Calculated properties

1. orthorhombic B₄NAs₃ (Pmm2): r2SCAN V/N 11.6 Å³ per atom
2. monoclinic PdCu₂ (C2/m), at a pressure of 8 GPa: optPBE-vdW V/N 12.7 Å³ per atom
3. tetragonal CoAuIn₄ (P4/mmm): r2SCAN+rVV10 V/N 21.1 Å³ per atom
4. CdZn2Se3 (P31m): PBEsol V/N 24.2 Å³ per atom
5. trigonal Cs₂SnF₆ (P-3m1): MACE-MPA-0 (machine-learned potential) V/N 21.0 Å³ per atom
6. monoclinic Cs₄AuCuAs₂ (C2/m), at a pressure of 2 GPa: r2SCAN V/N 32.8 Å³ per atom
7. triclinic MnAs₄ (P-1): SevenNet-l3i5 (machine-learned potential) (remark: doubtful) V/N 19.5 Å³ per atom
8. rhombohedral Y₃MoO₆ (R-3): GAM V/N 14.6 Å³ per atom
9. Ca2MgSe3 (Cc): PBEsol V/N 31.4 Å³ per atom
10. BaSrPdGa (R3m), at 2 GPa: HSE06 V/N 33.8 Å³ per atom
11. NH4Cl (P-43m): PET-MAD-S 1.6 (machine-learned potential) V/N 9.5 Å³ per atom
12. SrO2 (Immm): optB88-vdW V/N 15.4 Å³ per atom [experimental value: SrO2 (I4/mmm): volume = 13.76 Å³/atom (diffraction)]